Computed values

TaAlCa2O6 (Fm-3m, no. 225) by DFT-PBEsol => volume 11.2 Å³ per atom
SnAuSb (F-43m, no. 216) by DFT-r2SCAN => volume 26.1 Å³ per atom
HfNb2N3 (P-6m2) by DFT-HSE06 => density of states within about 0.4 eV of the Fermi level 0.217 states/eV per atom
CrB-type tungsten monoboride, uniaxial [001] strain of +1% by DFT-r2SCAN => longest distance from W to its first shell of neighbours 2.477 Å, mean transverse strain -0.280 %
Y2SeO5 (Aem2) by rVV10 => lowest optical phonon at the zone centre (negative if imaginary) -88.14 cm⁻¹
LaRu2P2 (I4/mmm) by r²SCAN+rVV10 (remark: doubtful: it includes the strain energy of another functional's geometry) => formation energy -1.16 eV per atom
Zr3P2O3 (Cmcm, no. 63) by B3PW91 => computed band gap 1.41 eV
InGaAl2N4 (I-42m), -1.2% biaxial strain in the (001) plane by GLLB-SC => computed smallest direct gap 3.338 eV
NiVSi (C2/m, no. 12), lattice parameters set to TaNiSi values by DFT-r2SCAN => electron-phonon coupling constant λ 0.585, electrons' mean free path at 300 K 2.362 nm
PtCa2Se (P4/mmm, no. 123) by DFT-PBEsol (remark: doubtful: two programs disagree under PBEsol) => formation energy -1.24 eV per atom
GaAg2Sr (R-3m, no. 166), uniaxial [1-100] strain of -0.8% by SevenNet-0 (machine-learned potential) => energy relative to the unstrained cell 0.263 meV/atom, uniaxial stress, positive in tension -0.423 GPa
Al2Ru (I4/mmm, no. 139), uniaxial [001] strain of +1.5% by AM05+SOC => computed band gap 0.00 eV; vs measured: unstrained Al2Ru (Fddd): band gap 0.3 eV (polycrystal, 95% dense, Arrhenius fit of resistivity above 500 K)
RhSi2 (Fm-3m) by HSEsol => computed band gap 0.00 eV
NiRuW2 (Pmm2, no. 25) by AM05 => mean Fermi velocity 3.567 10⁵ m/s
InZnTiNb (P4mm, no. 99) by DFT-PBEsol => bulk modulus 133 GPa
ordered Ti0.5Hf0.5Ir (P4/mmm, no. 123) by DFT-PBEsol => elastic constant C13 179.9 GPa, elastic constant C33 385.9 GPa, elastic constant C44 78.98 GPa, Drude plasma energy (mean over directions) 5.254 eV, Drude plasma energy (in the basal plane) 5.076 eV, Drude plasma energy (along c) 5.593 eV